Compound, Symmetry, expt., Theory, V/N [Å3/atom]
CsGeB3O7, Pna21, "volume = 13.69 Å³/atom (293 K, diffraction)", r2SCAN, 13.8